Calculated properties

PBE+D3 run on MgZn4S5 [R3m] finished: directionally averaged hole effective mass (harmonic mean) = 0.500 mₑ
PBEsol run on GeSi6C [Cm] finished: formation energy from the elements = 0.14 eV/atom
r²SCAN run on MnO2 [P42nm], +1% axial strain in the [110] direction finished: average strain perpendicular to the loading direction = -0.152 %
PBEsol run on In5Te3S2 [I4/mmm] finished: a-axis length = 4.230 Å, unit-cell parameter c = 29.68 Å, mass density = 6.383 g/cc, ⟨dNN⟩ = 2.844 Å
SevenNet-0 (machine-learned potential) run on SiO2 [P6222], +1.2% (0001) biaxial strain finished: strain-induced change in total energy = 1.735 meV per atom, average in-plane normal stress (+ tensile, − compressive) = 1.651 GPa
PBE run on PbSrTi2O6 [P4mm] finished: a-axis length = 3.928 Å, mass density = 6.398 g/cc, ⟨dNN⟩ = 2.048 Å
B3PW91 run on 1T-HfSe2, -1.6% (0001) biaxial strain finished: theoretical direct band gap = 2.393 eV [lab value: unstrained HfSe2 (1T, P-3m1): smallest direct gap = 2.02 eV (reflectivity)]
PBEsol0 run on Na4GeO3 [Cc] finished: theoretical band gap Eg = 3.48 eV
LDA run on half-Heusler ThPtSn (remark: doubtful) finished: average electron effective mass = 0.08 mₑ
MS2 run on CoNiGeSi [Pm] finished: average DOS within approximately ±0.2 eV of the Fermi level = 0.310 states/eV per atom
PET-MAD-S 1.6 (machine-learned potential) run on Nb4N5 [I4/m], -3% biaxial strain in the (100) plane finished: V/N = 10.8 Å^3/atom [lab value: unstrained Nb4N5 (I4/m): volume = 11.28 Å³/atom (diffraction)]
PW91 run on TaMoS2Se2 [P3m1], -1.5% (0001) biaxial strain finished: theoretical band gap Eg = 0.00 eV